With DFT-LDA, we obtain for Y2Pb [P4/nmm] (on the lattice of Y2Sb) (remark: doubtful: the average over energy may be far from the value at the Fermi level itself, and can even change the other way) a N(E) within ~0.2 eV of EF of 0.635 states/eV per atom.
With WC, we obtain for Cu3Au-type TiIr3 (at 2 GPa) a N(E) within ~0.2 eV of EF of 0.688 states/eV per atom and an avg. Fermi velocity vF of 4.835 10⁵ m/s.
Calculations on monoclinic Ni4Co2AuIn3 [Pm, No. 6] with SevenNet-l3i5 (machine-learned potential) yield a volume per atom of 16 A^3/atom.
Calculations on monoclinic W2Co2NiRh [C2, No. 5] (-1.6% biaxial strain in the (001) plane) with DFT (r2SCAN) (remark: doubtful) yield a strain energy of 12.04 meV atom⁻¹.
With MACE-MPA-0 (machine-learned potential), we obtain for tetragonal Hf5Mn4Cu [P4/mmm, No. 123] a volume per atom of 16 A^3/atom.
With r2SCAN+D3(BJ), we obtain for orthorhombic cyclooctasulfur monoxide (S8O) [Pca2_1, No. 29] (at 2 GPa) a volume per atom of 21 A^3/atom. Measurements on S8O (Pca21) at ambient pressure find a volume of 23.66 Å³/atom (diffraction).
With PBEsol+D3(BJ), we obtain for monoclinic Cu4ZnAl [C2/m, No. 12] a N(E) within ~0.2 eV of EF of 0.271 states/eV per atom.
With PBEsol+DMFT, we obtain for Nb2TaSiGe5 [C2] (+1.2% biaxial strain in the (001) plane) a max. long-lived d moment (PM state) of 0.056 μ_B, a largest instantaneous d-shell magnetic moment of 1.726 μ_B and a QP mass enhancement of 1.050.
Calculations on monoclinic C8H2Cl4O4 [C2/m, No. 12] (at 6 GPa) with r2SCAN+D3(BJ) (remark: doubtful) yield a CBM effective mass of 1.99 m_0.
Calculations on Pd7PbP2 [I4/mmm] with PET-OMat-S (machine-learned potential) yield a volume per atom of 16 A^3/atom.
Calculations on orthorhombic Ag9Cu [Pmmm, No. 47] with DFT (PBEsol) yield a volume per atom of 16 A^3/atom.
Calculations on cubic RbKZnSe [F-43m, No. 216] with hybrid DFT (HSE06) yield a calculated E_gap of 2.4 eV.
Calculations on Nb2Ta5 [I4/mmm] with DFT (PBEsol) yield a calculated E_gap of 0.0 eV.
Calculations on tetragonal W8Pt [I4/mmm, No. 139] with SevenNet-l3i5 (machine-learned potential) yield a bulk modulus B of 289 GPa.
Calculations on orthorhombic RuIrNi2Al4 [Pmm2, No. 25] with BLYP yield a N(E) within ~0.2 eV of EF of 0.475 states/eV per atom.
Calculations on tetragonal Y4AlP5 [I4/m, No. 87] with PET-OMAD-S (machine-learned potential) yield a GH of 50.97 GPa, an E_VRH of 128.5 GPa, an elastic modulus C11 of 180.9 GPa, an elastic modulus C12 of 57.70 GPa, an elastic modulus C13 of 29.12 GPa and an elastic modulus C33 of 212.5 GPa.
Calculations on orthorhombic TaMo3 [Immm, No. 71] (+2% uniaxial strain along [001]) with optB88-vdW yield a N(E) within ~0.2 eV of EF of 0.504 states/eV per atom and an avg. Fermi velocity vF of 7.284 10⁵ m/s.
Calculations on orthorhombic ZrNbMo2Si2 [Pmn2_1, No. 31] with DFT (r2SCAN) yield a crystal density of 7.410 g/cc, a mean NN distance of 2.561 Å, a unit-cell parameter a of 3.458 Å, a b lattice parameter of 6.874 Å, a unit-cell parameter c of 8.149 Å and a mean distance between the niobium site and the 9 closest atoms of 2.844 Å.
With DFT (r2SCAN), we obtain for monoclinic MnPtSi2 [P2_1, No. 4] a calculated E_gap of 0.0 eV.
With DFT-LDA, we obtain for trigonal CsYMnCl6 [P-31m, No. 162] (remark: doubtful: it includes the strain energy of another functional's geometry) a total-energy difference E − E(ordered P312) of 68.33 meV atom⁻¹.
With DFT (PBEsol), we obtain for HfMn2Cu3 [P4/mmm] a N(E) within ~0.4 eV of EF of 0.946 states/eV per atom, a highest phonon frequency at q = 0 for the cell used in the calculation of 264.8 1/cm and a largest local spin magnetic moment μ_spin of 3.296 μ_B.
With PET-OMat-S (machine-learned potential), we obtain for TaAgGa2 [P4/mmm] (on the lattice of TaCuGa2) a bulk modulus B of 217 GPa.
Calculations on antiperovskite Sc3InN [Pm-3m] with TPSS yield a N(E) within ~0.2 eV of EF of 0.487 states/eV per atom.
Calculations on Ru2Ir3Ag3 [Pmm2] (on the lattice of Ru2Co3Ag3) with DFT (PBEsol) yield a N(E) within ~0.2 eV of EF of 1.172 states/eV per atom.